1. As3Ga3N4Sb2 in P3m1, no. 156: LDA computed band gap 0.00 eV
2. SnGeSe4, two-dimensional crystal, both in-plane lattice constants changed by +1.2%: LDA (remark: doubtful: the gap is so narrow that the bands may be inverted) hole mass (harmonic mean over directions) 0.356 m_e
3. WMoN2 in P6_3/mmc, no. 194: LDA energy of formation -0.92 eV/atom
4. Sb2SSeTe, sheet, +1.5% biaxial strain in its plane: PBE energy relative to the unstrained cell 3.344 meV/atom, mean in-plane stress, positive in tension 1.229 N/m
5. Sn3Ge3N8 in P-6, no. 174, +3% (0001) biaxial strain, out-of-plane dimension fixed: PBE mean distance to the nearest neighbour 1.940 Å, shortest distance from Sn to its first shell of neighbours 2.040 Å, longest distance from Sn to its first shell of neighbours 2.124 Å
6. 4H-gallium selenide: PBE+D3(BJ) energy of formation -0.57 eV/atom; vs experiment: GaSe (phase not stated): formation enthalpy -38.5 kcal/mol, or -0.835 eV/atom (298 K)
7. ScGaN2 in P3m1, +4.5% biaxial strain in the (11-20) plane: PBEsol volume 13.5 Å³/atom
8. Cr2AlAs in P2_1, no. 4, (100)-plane biaxial strain: -3%: PBEsol lattice constant a 4.758 Å, lattice constant b 4.573 Å, lattice constant c 4.608 Å, density 6.824 g/cm³, mean distance to the nearest neighbour 2.339 Å, shortest distance from Al to its first shell of neighbours 2.418 Å
9. YTaO4 in P4/nbm: HSE06 computed band gap 5.80 eV; vs experiment: YTaO4 (P2/c): optical gap 5.1 eV (at an unstated temperature, from absorption and luminescence, on a powder)
10. NbMoAl4 in F222, no. 22, under an applied pressure of 15 GPa: revTPSS density of states within about 0.2 eV of the Fermi level 0.754 states/eV per atom
11. Li2InGa in P6_3/mmc, no. 194, under an applied pressure of 2 GPa: PBEsol density of states within about 0.2 eV of the Fermi level 0.099 states/eV per atom
12. In2Ga3AlP6 in P3m1: AM05 mean electron mass 0.18 m_e
13. Cu6Ir3Pt in P-6m2, no. 187, under an applied pressure of 4 GPa: PBE+D3(BJ)-ATM density of states within about 0.2 eV of the Fermi level 0.937 states/eV per atom
14. In3Al3N4As2 in P3m1, no. 156: r²SCAN energy of formation -0.40 eV/atom
15. CdAl2CSi in P3m1, no. 156, under an applied pressure of 3 GPa: r²SCAN density 4.093 g/cm³, mean distance to the nearest neighbour 2.221 Å, mean distance from the Cd site to its 3 nearest neighbours 2.808 Å
16. Li2AuIn in F-43m, at 5 GPa: LDA density of states within about 0.2 eV of the Fermi level 0.280 states/eV per atom, mean Fermi velocity 11.18 10⁵ m/s
17. Ta2InC in P6_3/mmc, no. 194: PBE density 12.85 g/cm³, mean distance to the nearest neighbour 2.402 Å, lattice constant a 3.172 Å, lattice constant c 14.50 Å, mean distance from the Ta site to its 3 nearest neighbours 2.189 Å
18. TiSi3Ge4 in P-43m, no. 215: PBE hole mass (harmonic mean over directions) 7.274 m_e, shear modulus (Hill average) 22.67 GPa, Young's modulus (Hill average) 61.07 GPa, elastic constant C11 92.19 GPa, elastic constant C12 53.48 GPa
19. Te2GeO6 in P2_1/c, no. 14, +2% [001] uniaxial strain: PBE0@PBE computed band gap 5.89 eV
20. Ca3PbF8 in Cmmm: PW91 (remark: doubtful: it includes the strain energy of another functional's geometry) energy of formation -3.55 eV/atom
21. SrCd4S5 in R-3m, no. 166, under an applied pressure of 6 GPa: PBEsol change in volume -6.491 %
22. InGa2AlSe6 in R3, no. 146, +1.6% (0001) biaxial strain, out-of-plane dimension fixed: optB88-vdW computed band gap 0.00 eV
23. Zr2WTiSe8, two-dimensional crystal: PBEsol (remark: doubtful: the average over energy may be far from the value at the Fermi level itself, and can even change the other way) density of states within about 0.2 eV of the Fermi level 0.521 states/eV per atom
24. BaAl2ZrO6 in R32: PBEsol mean electron mass 1.45 m_e
25. NdLaTe6, two-dimensional crystal: LDA largest spin moment on one atom 3.513 μB
26. MgFeO3 in R-3, no. 148, (0001)-plane biaxial strain: +1%: SevenNet-l3i5 (machine-learned potential) energy relative to the unstrained cell 1.452 meV/atom, mean in-plane stress, positive in tension 2.262 GPa
27. ZrHg3 in Pm-3m: PBE bulk modulus 84 GPa
28. InGaS2, sheet: SevenNet-l3i5 (machine-learned potential) mean in-plane Young's modulus of the sheet 41.33 N/m
29. B2PN in P-4m2, no. 115: PBEsol mean electron mass 0.26 m_e
30. tetragonal lead titanate in P4mm, no. 99: LDA (remark: doubtful: it relaxed to a cell whose proportions differ from the given one's by over 8%) energy of formation -2.62 eV/atom; vs experiment: formation enthalpy -286.5 kcal/mol, or -2.485 eV/atom (distorted CaTiO3 type, 298 K)
31. AcBr3 (actinium bromide) in P6_3/m, no. 176: r2SCAN+D4 mean electron mass 0.75 m_e
32. YB6 (yttrium hexaboride) in Pm-3m, no. 221, same cell size and shape as LaB6: PW91 density of states within about 0.2 eV of the Fermi level 0.126 states/eV per atom